Calculated properties

gahnite (ZnAl2O4) (-1.6% biaxial strain in the (001) plane) was studied in PET-OMAD-S+D3(BJ) (machine-learned potential), where its atomic volume equals 9.2 Å^3/atom. In the lab, unstrained ZnAl2O4 (Fd-3m) shows a volume of 9.44 Å³/atom (diffraction).

ZrSiC2 [P63mc] was studied in DFT (PBE), where its atomic volume equals 13.4 Å^3/atom.

Within DFT (LDA), Na2MgZnAs2 [P-4m2] (+2% biaxial strain in the (001) plane) is found to have an atomic volume of 20.8 Å^3/atom.

Within DFT (PBEsol), CaPd2Ge2 [I4/mmm, #139] is found to have an atomic volume of 18.4 Å^3/atom.

Within vdW-DF-cx, CsCl-type LuAu is found to have an atomic volume of 21.0 Å^3/atom. In experiments on LuAu (Pm-3m), the volume is 21.35 Å³/atom (diffraction).

ordered In0.5Ga0.5S0.25Se0.75 [P3m1, #156] was studied in optB88-vdW, where its atomic volume equals 27.6 Å^3/atom.

CoAgSi2 [Pmn2_1, #31] was studied in MACE-MPA-0 (machine-learned potential), where its atomic volume equals 14.1 Å^3/atom.

WGeSi [Cmmm] (+1.2% biaxial strain in the (001) plane) was studied in SevenNet-l3i5 (machine-learned potential), where its atomic volume equals 14.8 Å^3/atom.

SiSn [P3m1] was studied in DFT (LDA), where its atomic volume equals 26.5 Å^3/atom.

perovskite KMgF3 [Pm-3m] was studied in DFT (LDA), where its atomic volume equals 12.0 Å^3/atom. As measured, it has a volume of 12.67 Å³/atom (diffraction).

Within MACE-MPA-0+D3(BJ) (machine-learned potential), ordered In0.5Ga0.5Sb0.25As0.75 [Pm, #6] is found to have an atomic volume of 27.2 Å^3/atom.

Within DFT (r2SCAN), Cd2BeSSe2 [I-4m2, #119] is found to have an atomic volume of 23.4 Å^3/atom.

Within PET-OMAD-S (machine-learned potential), SiO2 [P6222] (+1% biaxial strain in the (0001) plane) is found to have an atomic volume of 14.0 Å^3/atom. Experiment gives unstrained SiO2 (P6222) a volume of 13.23 Å³/atom (diffraction).

Within DFT (PBEsol), CdHgS2 [P-4m2] is found to have an atomic volume of 25.1 Å^3/atom.

zincblende SnC was studied in DFT (PBE), where its atomic volume equals 16.5 Å^3/atom.

Within revTPSS, Al5PAs4 [R3m] (+1% biaxial strain in the (0001) plane) is found to have an atomic volume of 22.8 Å^3/atom.

Within DFT (r2SCAN), CrGa4 [Im-3m] is found to have an atomic volume of 17.5 Å^3/atom.

Within DFT (PBE), ordered Hg0.5Zn0.5F2 [I4_1/amd, #141] is found to have an atomic volume of 13.0 Å^3/atom.

Within DFT (LDA), ordered In0.5Ga0.5As [Pmn2_1, #31] is found to have an atomic volume of 24.8 Å^3/atom.

Si8CGe7 [Amm2, #38] (+2% uniaxial strain along [100]) was studied in PET-MAD-S 1.6 (machine-learned potential), where its atomic volume equals 19.9 Å^3/atom.

Be5ZnO6 [Cm, #8] was studied in SevenNet-0+D3(BJ) (machine-learned potential), where its atomic volume equals 7.6 Å^3/atom.

Within DFT (PBEsol), MgTe [P6422] is found to have an atomic volume of 29.4 Å^3/atom. When MgTe (P63mc) is measured, the volume is 32.42 Å³/atom (diffraction).

ordered Zn0.5Cd0.5Te [P3m1, #156] (-1.5% uniaxial strain along [11-20]) was studied in bond-order (force field), where its atomic volume equals 30.5 Å^3/atom.

V3MnAu4O12 [Cm] was studied in PBE+U, where its atomic volume equals 14.0 Å^3/atom.